Calculations on tetragonal InN in No. 136 with HSE yield a calculated electronic band gap of 0.8 eV. As measured, InN (phase not stated) has a band gap of 0.7 eV (298 K, low doping, approximate). With r²SCAN, we obtain for tetragonal InPb in No. 109 an enthalpy of formation of 0.0 eV/atom. Measurements on InPb (alloy, Fm-3m) find a formation enthalpy of 2.594 kJ/mol (315 K, liquid tin solution calorimetry). Calculations on monoclinic AlGeW in No. 15 with r²SCAN yield a mass density of 10.47 g/cm³, an E$_{hull}$ (compound itself excluded from the hull) of 120 meV/atom, a cohesive energy of the solid of 5.12 eV/atom and a total density of states (TDOS) at E$_F$ of 0.47 per eV per atom. With r²SCAN, we obtain for monoclinic Co$_3$O$_6$Y in No. 15 an incompressibility of 171 GPa. With HSE, we obtain for CaGe3Se4 in R3 a calculated minimum direct energy gap of 1.63 eV, a calculated energy gap including spin-orbit interaction of 1.60 eV, a mass density of 4.66 g/cm³ and an E$_{hull}$ (compound itself excluded from the hull) of 52 meV/atom. Calculations on NiP3 in Im-3 with r²SCAN yield a magnetic moment of 0.0 μB/atom. With r²SCAN+rVV10, we obtain for monoclinic STe$_8$ in No. 5 (temperature: 300) a phonon thermal conductivity κ$_{ph}$ in the direction where it is highest, from the Boltzmann equation with r2SCAN at 300 K of 1.50 W/(m K), an isotopically pure average lattice thermal conductivity at 300 K (r2SCAN, BTE) of 1.12 W/(m K), a 4-phonon to total scattering rate ratio for heat-carrying modes (phonon BTE, r2SCAN, 300 K) of 7.6 %, a phonon mean free path at 50% cumulative lattice thermal conductivity at 300 K (BTE, r2SCAN) of 20.0 nm, a κ$_L$ along a at 300 K (BTE, r2SCAN) of 1.00 W/(m K) and a BTE-calculated b-direction phonon thermal conductivity κ$_{ph}$ at 300 K in r2SCAN of 0.83 W/(m K). With r²SCAN+rVV10, we obtain for Ba2HfNbO6 in Fm-3m a mean atomic volume of 14 Å³ per atom.